Calculated properties

When hexagonal PdKCsGe2 (space group P-6m2) (+2% biaxial (10-10) strain at constant perpendicular cell length) is calculated with r²SCAN (remark: without LO-TO splitting), the maximum zone-center phonon frequency (no LO-TO splitting) is 367 cm-1.

We ran PBEsol on tetragonal Co$_{2}$ZrGe$_{2}$ (space group I4/mmm) (remark: without LO-TO splitting) and found that its maximum zone-center phonon frequency (no LO-TO splitting) is 337 cm-1.

When K2FeGeTe4 (space group I-42m) (+1% uniaxial strain along [001], other dimensions held) is calculated with r²SCAN (remark: without LO-TO splitting), the maximum zone-center phonon frequency (no LO-TO splitting) is 255 cm-1.

We ran PBEsol on spinel CdIn$_{2}$O$_{4}$ (ε$_{biax}$ = +2.4% in the (111) plane, all other strains zero) (remark: without LO-TO splitting) and found that its maximum zone-center phonon frequency (no LO-TO splitting) is 541 cm-1.

When hexagonal Ca$_{2}$Cu$_{2}$SiGe (space group P$\bar{6}$m2) (keeping the Ca$_{2}$Zn$_{2}$SiGe lattice) is calculated with HSE06 (remark: without LO-TO splitting), the maximum zone-center phonon frequency (no LO-TO splitting) is 257 cm-1.

We ran r2SCAN+rVV10 on monoclinic ZrHfSe$_{4}$ (space group C2/m) (remark: without LO-TO splitting) and found that its maximum zone-center phonon frequency (no LO-TO splitting) is 242 cm-1.

When trigonal Rb$_{6}$Te$_{2}$SeS (space group P3) is calculated with PET-MAD-S 1.6 (machine-learned potential) (remark: without LO-TO splitting), the maximum zone-center phonon frequency (no LO-TO splitting) is 370 cm-1.

When tetragonal Al$_{4}$AsS$_{3}$ (space group I4/mmm) is calculated with HSEsol (remark: without LO-TO splitting), the maximum zone-center phonon frequency (no LO-TO splitting) is 295 cm-1.

When trigonal BaAl$_{2}$H$_{2}$ (space group P$\bar{3}$m1) is calculated with HSEsol (remark: without LO-TO splitting), the maximum zone-center phonon frequency (no LO-TO splitting) is 1452 cm-1.

We ran PET-MAD-S 1.6 (machine-learned potential) on rhombohedral Mg$_{4}$RhPd$_{2}$Au (space group R$\bar{3}$m) ([0001] axis strained uniaxially by -2%) (remark: without LO-TO splitting) and found that its maximum zone-center phonon frequency (no LO-TO splitting) is 314 cm-1.

When tetragonal Hf$_{3}$Si$_{2}$ (space group P4/mbm) (+1% biaxial strain parallel to (001)) is calculated with PET-OMat-S (machine-learned potential) (remark: without LO-TO splitting), the maximum zone-center phonon frequency (no LO-TO splitting) is 388 cm-1.

When InGa4As2Sb3 (space group R3m) (-0.75% uniaxial strain along [0001]) is calculated with PET-OMat-S (machine-learned potential) (remark: without LO-TO splitting), the maximum zone-center phonon frequency (no LO-TO splitting) is 242 cm-1.

In experiments on unstrained AgGaS2 (I-42d), the highest zone-centre phonon is 368.3 cm⁻¹ (E(TO) mode). When chalcopyrite AgGaS$_{2}$ ([110] axis strained uniaxially by +1.2%) is calculated with PBEsol (remark: without LO-TO splitting), the maximum zone-center phonon frequency (no LO-TO splitting) is 352 cm-1.

When rhombohedral WTa$_{2}$VC$_{3}$ (space group R3m) is calculated with PBEsol (remark: without LO-TO splitting), the maximum zone-center phonon frequency (no LO-TO splitting) is 716 cm-1.

We ran PBEsol on monoclinic KC$_{2}$O$_{2}$ (space group C2/m) (keeping the RbC$_{2}$O$_{2}$ lattice) (remark: without LO-TO splitting) and found that its maximum zone-center phonon frequency (no LO-TO splitting) is 1771 cm-1.

When tetragonal Ni$_{5}$SiAs (space group P4/mmm) (under uniaxial strain of +1% in the [001] direction, other dimensions fixed) is calculated with PET-OMat-S (machine-learned potential) (remark: without LO-TO splitting), the maximum zone-center phonon frequency (no LO-TO splitting) is 309 cm-1.